Calculated properties

According to SCAN, spinel CdY2Se4 [Fd-3m] has a calculated band gap of 1.0 eV.

According to GFN1-xTB (tight binding), a sheet of W3S4Se2 (+4.5% biaxial strain in its plane) has a calculated band gap of 1.2 eV.

According to mBJ, Hf2PtNiSn2 [R3m] has a calculated band gap of 0.6 eV.

At the GGA-PBE level, BaPbSn2O6 [Amm2] (+1.6% biaxial strain in the (001) plane, other dimensions held) (remark: doubtful) shows a calculated band gap of 0.3 eV.

At the HSE06@PBE level, MgZn5Te6 [R3] shows a calculated band gap of 2.2 eV.

According to HSE06 hybrid DFT, an isolated sheet of Y2OSe2 has a calculated band gap of 0.8 eV.

At the PBE+SOC level, TaNi3Cu3Ga [Pmmm] (-0.8% uniaxial strain along [100]) shows a calculated band gap of 0.0 eV.

At the BLYP level, Zr2Au2In [P4/mbm] shows a calculated band gap of 0.0 eV.

At the GGA-PBEsol level, Pb2ZrTiO6 [Pmm2] shows a calculated band gap of 2.2 eV.

At the HSE06@PBE level, Sr2HfZrO6 [P4/mbm] shows a calculated band gap of 5.7 eV.

According to GGA-PBEsol, MnPtAgPb [F-43m] has a calculated band gap of 0.0 eV.

At the GGA-PBEsol level, HfZrSe2Te2 [P2/m] shows a calculated band gap of 0.0 eV.

At the HSE06 hybrid DFT level, cubic double perovskite Cs2AgInI6 shows a calculated band gap of 0.2 eV.

At the r²SCAN+D3(BJ) level, alpha-BiI [C2/m] shows a calculated band gap of 0.9 eV. Measurements on it find a band gap of 0.17 eV (roughly, a direct gap, at 80 K, by angle-resolved photoemission, on a single crystal).

At the mBJ level, WSeO6 [Fm-3m] shows a calculated band gap of 1.7 eV.

According to revTPSS, HfTiZr2O8 [I-42m] (-1.5% biaxial strain in the (110) plane) has a calculated band gap of 3.5 eV.